CsCl-type VMn
functional: PBE
volume: 11.9 Å³/atom
observed: volume = 12.19 Å³/atom (diffraction)

TaMo4 (R-3m)
functional: PBEsol
energy of formation: 0.31 eV/atom

rhombohedral BaTiO$_3$ (R3m), +1.6% equibiaxial strain in (10$\bar{1}$0)
functional: PBEsol
remark: doubtful
hole mass (harmonic mean over directions): 1.487 m_e

cinnabar-type CdTe, in the unit cell of HgTe
functional: PBE
remark: doubtful
elastic constant C44: 15.68 GPa
Poisson's ratio (Hill average): 0.299
longitudinal speed of sound in a polycrystal: 2.961 km/s
transverse speed of sound in a polycrystal: 1.587 km/s
elastic Debye temperature: 163.2 K
observed: unstrained CdTe (zincblende, F-43m): Poisson's ratio = 0.41, longitudinal speed of sound = 3.35 km/s, transverse speed of sound = 1.7 km/s (300 K), Debye temperature = 160 K (calorimetric, low-temperature limit)

ScGa2AlO6 (P-6m2)
functional: PBE
energy of formation: -2.36 eV/atom

Sn$_4$Si$_4$C$_5$Ge$_3$ (P3m1), external pressure of 1.5 GPa
functional: LDA
density of states within about 0.4 eV of the Fermi level: 0.158 states/eV per atom

FeRhGe (P-62m), +2.25% shear strain between [11-20] and [1-100]
functional: LAK
density of states within about 0.2 eV of the Fermi level: 0.488 states/eV per atom
spin polarisation near the Fermi level: -64.49 %
largest spin moment on one atom: 3.143 μB

ZrW$_2$TiSi$_4$ (Pm), +1.5% equibiaxial strain in (001)
functional: PBEsol
calculated band gap: 0.00 eV